DFT results

formula, symmetry, case, method, remark, result, experiment
HgZn4Te4S, I-4, -, LDA, -, softest optical mode frequency at q = 0 (negative if unstable) 47.68 1/cm, -
BaHN, I4mm, -, PBEsol, without LO-TO splitting, highest optical phonon frequency at Γ 3180 1/cm, -
4H-SnS2, -, under 4 GPa pressure, r2SCAN+D3(BJ), -, softest optical mode frequency at q = 0 (negative if unstable) 42.37 1/cm; isotropic average of the lattice thermal conductivity tensor at 300 K 13.42 W m-1 K-1; κ_lat ⊥ c at 300 K 17.47 W m-1 K-1; c-axis component of the lattice thermal conductivity tensor at 300 K 5.328 W m-1 K-1; average lattice thermal conductivity of the isotopically pure crystal at 300 K 13.93 W m-1 K-1, "SnS2 (P-3m1): thermal conductivity 3.45 W/(m K) (nanostructure, 16 nm, in the basal plane, 295 K, microfabricated thermoelectric measurement platform)"
Y2Ir2In, Immm, -, PBEsol, -, cell volume per atom 21 Å³ per atom, -
NaCd2GaSe4, I-4, -, r²SCAN, -, softest optical mode frequency at q = 0 (negative if unstable) 44.42 1/cm; mean clamped-ion dielectric constant 5.738; direction-averaged n(0) 2.396, -
H4SnAs2F2, C2/m, -, rVV10, -, electronic DOS in a window of about ±0.2 eV centered on the Fermi energy 0.043 states/eV per atom, -
LuWO4, P2/c, under 20 GPa pressure, HSEsol, "doubtful: the run may have ended in a false, metastable or unconverged electronic or spin state", calculated energy gap 0.0 eV, -
MoNi, Pmma, -, HSE06, without LO-TO splitting, highest optical phonon frequency at Γ 253 1/cm, -
HfZrRu2Sb2, P-4m2, under uniaxial strain of +1.2% in the [110] direction, r²SCAN, -, softest optical mode frequency at q = 0 (negative if unstable) 86.33 1/cm, -
Hf3S2SeTe3, R3, "(0001) plane strained biaxially by -3%, remaining dimensions unchanged", HSE06+D3(BJ), -, calculated energy gap 0.0 eV, -
NiZn2Si, I-4m2, -, PET-OMat-S (machine-learned potential), without LO-TO splitting, highest optical phonon frequency at Γ 243 1/cm, -
Ba3MgO4, Pmmm, -, rigid-ion Morse (force field), without LO-TO splitting, highest optical phonon frequency at Γ 504 1/cm, -
SrRu2Ge2, I4/mmm, -, optPBE-vdW, -, electronic DOS in a window of about ±0.2 eV centered on the Fermi energy 0.453 states/eV per atom, -
Zr2RuSi2, Immm, +0.5% uniaxial strain along [001], PBEsol, -, electronic DOS in a window of about ±0.2 eV centered on the Fermi energy 0.567 states/eV per atom; strain energy per atom 0.362 meV/atom; longitudinal stress in uniaxial tension (+) or compression (−) 1.407 GPa, -
MgHgBeS3, Imm2, (001)-plane biaxial strain: -3%, HSE06, -, cell parameter a 3.682 Å; unit-cell edge length b 3.704 Å; c 17.55 Å; crystallographic density Dx 4.579 g/cc; mean NN distance 2.297 Å; minimum first-shell distance around Hg 2.522 Å, -
RbAuS2, P4/mbm, -, r²SCAN, -, cell parameter a 7.778 Å; c 3.546 Å; crystallographic density Dx 5.366 g/cc; mean NN distance 2.645 Å, -
Pb2CdS2Se, P1, -, HSE12, -, calculated energy gap 1.6 eV, -
KSe, P6_3/mmc, lattice fixed to that of KTe, HSE06, without LO-TO splitting, highest optical phonon frequency at Γ 260 1/cm, -
LaBiO4, C2/c, -, PBEsol, -, cell volume per atom 15 Å³ per atom, -
Ge3H12GaN, R3m, -, HSE06+D3, -, softest optical mode frequency at q = 0 (negative if unstable) -53.12 1/cm, -
Cr4N, Cmmm, at 7.5 GPa, AM05, -, calculated energy gap 0.0 eV, -
LaMo2Si2C, P4/mmm, -, PBEsol, -, electrical resistivity at 300 K 38 μΩ cm, -
In2Ga2PSbAs2, Pm, -, WC, -, calculated energy gap 0.0 eV, -
Sc4AsSe3, Cmmm, (001)-plane biaxial strain: +1%, r²SCAN, -, "electronic DOS in a window of about ±0.2 eV centered on the Fermi energy 0.485 states/eV per atom; strain energy per atom 2.012 meV/atom; average in-plane normal stress (+ tensile, − compressive) 1.573 GPa", -
HfZrRuN3, P3m1, -, SCAN, doubtful: it includes the strain energy of another functional's geometry, heat of formation -1.2 eV atom⁻¹, -
Al4Si, I4/m, -, PBEsol, -, heat of formation 0.1 eV atom⁻¹, -
SnSi9, I-4, -, LDA, -, calculated smallest direct gap 1.066 eV, -
γ-GaSe, -, under uniaxial strain of +2.4% in the [1-100] direction, r2SCAN+D3(BJ), -, cell volume per atom 25 Å³ per atom, unstrained GaSe (P63/mmc): volume 24.13 Å³/atom (diffraction)
Sc6Ir3CuAg2, Immm, -, HSE06, -, cell volume per atom 18 Å³ per atom, -
GaSiIO6, P312, -, PBEsol, -, softest optical mode frequency at q = 0 (negative if unstable) -32.02 1/cm; mean clamped-ion dielectric constant 6.864; direction-averaged n(0) 2.620; ne − no -0.221, -
Ru2PtAl3, Cmmm, under 1.5 GPa pressure, PET-OMAD-S (machine-learned potential), -, cell volume per atom 13 Å³ per atom, -
CaAl2Si2O8, P-3, -, PBEsol, -, static dielectric constant 7, "CaAl2Si2O8 (anorthite, P-1): static permittivity 6.9"